Computed values

PET-MAD-S 1.6 (machine-learned potential) predicts that K4SnS4 (P-43m, #215) has a cell volume per atom of 30.4 Å^3/atom.
DFT (PBE) gives MoWO6 (Amm2, #38) (-1.6% biaxial strain in the (001) plane) a cell volume per atom of 14.2 Å^3/atom.
PET-MAD-S 1.6 (machine-learned potential) predicts that HgTiO3 (R-3c, #167) (-2% uniaxial strain along [1-100]) has a cell volume per atom of 11.4 Å^3/atom.
PBE+U predicts that CoMnNiO4 (Imma, #74) has a cell volume per atom of 10.5 Å^3/atom.
DFT (PBEsol) gives MoF3 (R-3c) a cell volume per atom of 14.7 Å^3/atom. Measurements on MoF3 (R-3c) find a volume of 14.10 Å³/atom (diffraction).
DFT-LDA predicts that GeSiO4 (Cmmm) has a cell volume per atom of 8.5 Å^3/atom.
DFT (PBEsol) predicts that TaNbO5 (Pmc21) (-1.5% uniaxial strain along [100]) has a cell volume per atom of 12.2 Å^3/atom.
PET-MAD-S 1.6 (machine-learned potential) gives SnGe9 (Imm2, #44) (-0.8% uniaxial strain along [001]) a cell volume per atom of 24.1 Å^3/atom.
PBEsol+D3(BJ) predicts that LaLuO3 (P21/m, #11) has a cell volume per atom of 13.9 Å^3/atom.
PBE+U predicts that MgNi3Ir4O12 (Im-3, #204) has a cell volume per atom of 10.8 Å^3/atom.
DFT (PBEsol) predicts that YCl3 (P63/m, #176) has a cell volume per atom of 23.0 Å^3/atom. In the lab, YCl3 (C2/m) shows a volume of 31.05 Å³/atom (diffraction).
MACE-MPA-0 (machine-learned potential) gives ScCu3In2O6 (C2/m, #12) a cell volume per atom of 14.0 Å^3/atom.
DFT-LDA gives Hf3TiO8 (Cmmm, #65) a cell volume per atom of 10.0 Å^3/atom.
PET-OMat-S (machine-learned potential) gives CoFe (R-3m, #166) (+1.5% uniaxial strain along [0001]) a cell volume per atom of 11.4 Å^3/atom. In the lab, unstrained CoFe (Pm-3m) shows a volume of 11.66 Å³/atom (diffraction).
DFT (PBE) predicts that BaCrSb2 (I4/mmm, #139) (-1.2% uniaxial strain along [100]) has a cell volume per atom of 30.1 Å^3/atom.
SevenNet-0+D3(BJ) (machine-learned potential) gives cubic spinel CdIn2O4 a cell volume per atom of 14.2 Å^3/atom. As measured, CdIn2O4 (Fd-3m) has a volume of 13.75 Å³/atom (diffraction).
DFT (PBEsol) gives Mn2FePtCu4 (Pmm2, #25) a cell volume per atom of 12.4 Å^3/atom.
DFT (PBE) gives AlSc2N3 (Immm, #71) (-0.5% uniaxial strain along [001]) a cell volume per atom of 10.6 Å^3/atom.
DFT (PBE) predicts that Mg4Cr3B5 (C2/m, #12) has a cell volume per atom of 14.2 Å^3/atom.
r2SCAN meta-GGA gives K4ZnAsP (R3m, #160) a cell volume per atom of 35.3 Å^3/atom.
PET-OMat-S (machine-learned potential) gives In2SeS (Pmn21) (at 4 GPa) a cell volume per atom of 23.2 Å^3/atom.
PET-OMAD-S (machine-learned potential) gives Pb2Cd2SnTe5 (R3m) a cell volume per atom of 30.2 Å^3/atom.
DFT (PBE) predicts that PdNi7Si8 (Pm, #6) has a cell volume per atom of 12.6 Å^3/atom.
PET-OMat-S (machine-learned potential) predicts that FeCoB2 (P21/m, #11) (+2.4% biaxial strain in the (010) plane) has a cell volume per atom of 8.1 Å^3/atom.